Computed values

KHg in P-1, under biaxial strain of +3% in the (001) plane, other dimensions fixed by MACE-MPA-0 (machine-learned potential) → energy relative to the unstrained cell 3.906 meV/atom, mean in-plane stress, positive in tension 0.480 GPa
Co2NiSi6 in I4/mmm, under uniaxial strain of +2% in the [100] direction by MACE-MPA-0 (machine-learned potential) → volume 13.2 Å³/atom
HfZr2Ti2N5 in R-3m by DFT-LDA (remark: doubtful: it includes the strain energy of another functional's geometry) → formation energy -2.16 eV/atom
NbSe2, sheet, +1.5% biaxial strain in its plane by r²SCAN → lowest optical phonon at the zone centre (negative if imaginary) 125.3 cm⁻¹
anatase TiO2 in I41/amd, +1% biaxial strain parallel to (001) by PET-OMat-S (machine-learned potential) (remark: without LO-TO splitting) → highest zone-center phonon 584 cm-1 [measured: unstrained TiO2 (anatase, I41/amd): highest zone-centre phonon 639 cm⁻¹ (powder, Raman)]
MnFeGe2 in P21, under uniaxial strain of +0.8% in the [100] direction by r²SCAN → density of states within about 0.2 eV of the Fermi level 0.509 states/eV per atom, spin polarisation near the Fermi level -5.93 %, largest spin moment on one atom 2.727 μB
Bi2Se in I41/amd, under uniaxial strain of +1.5% in the [001] direction by PET-MAD-S 1.6 (machine-learned potential) → volume 32.2 Å³/atom
Cd2AgIn in F-43m by PET-OMat-S (machine-learned potential) (remark: doubtful: the cell is unstable against strain in DFT) → elastic constant C11 21.15 GPa, elastic constant C12 43.94 GPa, elastic constant C44 2.41 GPa
AlSb in Cmcm by PET-OMat-S (machine-learned potential) → shear modulus (Hill average) 10.97 GPa, Young's modulus (Hill average) 29.93 GPa, energy relative to the zinc blende structure 174.2 meV/atom [measured: AlSb (F-43m): shear modulus 31.9 GPa; AlSb (zincblende, F-43m): Young's modulus 79.4 GPa (isotropic polycrystal average)]
WNbCo6 in P-6m2 by WC → density of states within about 0.2 eV of the Fermi level 1.004 states/eV per atom, largest spin moment on one atom 0.000 μB
SrAl2SnO6 in I-42m by MACE-MPA-0+D3(BJ) (machine-learned potential) → lowest optical phonon at the zone centre (negative if imaginary) -247.8 cm⁻¹
Ge2PbC3 in P3m1 by MACE-MPA-0 (machine-learned potential) (remark: doubtful: it relaxed to a cell whose proportions differ from the given one's by over 8%) → volume 14.9 Å³/atom
orthorhombic RuB2, under uniaxial strain of -1.6% in the [100] direction by GGA-PBEsol → volume 8.8 Å³/atom [measured: unstrained RuB2 (Pmmn): volume 8.97 Å³/atom (diffraction)]
Al8P7As in Cm, +2% biaxial strain parallel to (010) by PBE+D3(BJ) (remark: doubtful) → hole mass (harmonic mean over directions) 0.379 m_e
K2NiO2 in I4/mmm by PBE+U → largest spin moment on one atom 1.593 μB
Al2PAs in R3m by PET-OMat-S (machine-learned potential) → lowest optical phonon at the zone centre (negative if imaginary) 86.36 cm⁻¹